Calculated properties

Sc2Ir (Fd-3m, No. 227) by r²SCAN → mean atomic volume 19.2 A^3/atom
BaSnS2 (P21/c) by r2SCAN+rVV10 → mean atomic volume 29.2 A^3/atom; vs measured: volume = 28.57 Å³/atom (diffraction)
Li3AuO3 (C2/m, No. 12) by HSE06 → mean atomic volume 10.9 A^3/atom; vs measured: Li3AuO3 (P42/mnm): volume = 10.60 Å³/atom (diffraction)
KI (Fm-3m) by r2SCAN+rVV10 → mean atomic volume 43.0 A^3/atom; vs measured: volume = 44.09 Å³/atom (diffraction)